Computed values

| Formula | Symmetry | Method | Remark | Calculated E_g [eV] | experiment |
|---|---|---|---|---|---|
| Ra2CdO3 | No. 44 | HSE06 hybrid DFT | - | 1.84 | - |
| FeAlO3 | R-3 | r²SCAN+U | - | 2.47 | - |
| GdTiTaO6 | Pnc2 | HSE06 hybrid DFT | - | 5.18 | - |
| Hg2CdZnSe4 | No. 121 | HSE06 hybrid DFT | - | 0.73 | - |
| ScWB3 | No. 63 | r2SCAN meta-GGA | - | 0.00 | - |
| NaY2Al3Hf2O12 | No. 142 | r2SCAN meta-GGA | - | 5.11 | - |
| PbLu15W7TcO48 | No. 1 | r²SCANh | - | 1.37 | - |
| HoZnAsO | No. 166 | HSE06 hybrid DFT | 4f levels left out | 1.29 | - |
| Y2TeO6 | No. 150 | HSE06 hybrid DFT | - | 5.29 | - |
| β-CuGaO2 | - | HSE06 hybrid DFT | - | 1.31 | band gap = 1.47 eV (powder, diffuse reflectance absorption edge) |
| Na3SbO | No. 4 | HSE06 hybrid DFT | - | 1.32 | - |
| ScV2O4 | No. 160 | r2SCAN meta-GGA | - | 0.24 | - |
| SrPtO3 | No. 63 | r2SCAN meta-GGA | - | 1.38 | - |
| In5As3P2 | C2 | r2SCAN meta-GGA | - | 0.45 | In5As3P2 (alloy, F-43m): band gap = 0.79 eV (film, 77 K, photoluminescence) |
| CaIn2S4 | No. 166 | HSE06+D3 | - | 1.65 | CaIn2S4 (Fd-3m): band gap = 1.98 eV |
| ordered Mg0.5Zn0.5As | No. 29 | HSE06 hybrid DFT | - | 1.05 | - |
| Mg3Ge2O5(OH)4 | No. 157 | HSE06 hybrid DFT | - | 4.82 | - |
| Ba24Ir(BO3)8P7 | No. 156 | HSE06 hybrid DFT | - | 1.86 | - |
| ordered Y2Te0.5S2.5 | No. 5 | HSE06 hybrid DFT | - | 2.73 | - |
| Cd2SnS4 | No. 82 | HSE06+D3 | - | 2.46 | - |
| Mg3Cu2 | No. 213 | r2SCAN meta-GGA | - | 0.00 | - |
| BaO | No. 187 | HSE06 hybrid DFT | - | 3.48 | BaO (rocksalt, Fm-3m): band gap = 4.0 eV |
| Cs2Sn2W3O12 | No. 198 | HSE06 hybrid DFT | - | 4.72 | - |
| BAs3N | No. 149 | r2SCAN meta-GGA | - | 1.09 | - |
| Ga4SnSe7 | No. 7 | HSE06 hybrid DFT | - | 2.60 | band gap = 2.55 eV (monoclinic, single crystal) |
| Ba16GdSc15O40 | No. 6 | HSE06 hybrid DFT | - | 3.82 | - |
| Ta17Se4S3 | No. 6 | r2SCAN meta-GGA | - | 0.00 | - |
| GaTaO4 | No. 109 | PBE0 | - | 4.84 | GaTaO4 (P2/c): band gap = 4.61 eV (powder, diffuse reflectance) |
| Zn23Be2S24 | No. 8 | DD-r²SCANH with spin-orbit coupling | - | 3.52 | - |
| Cd2SiS4 | No. 121 | r²SCAN+rVV10 | - | 2.65 | - |
| Ta4SbSe | No. 65 | r2SCAN meta-GGA | - | 0.00 | - |
| Al2Te3 | Cc | DD-RSH-CAM with spin-orbit coupling | - | 2.22 | Al2Te3 (phase not stated): band gap = 2.5 eV |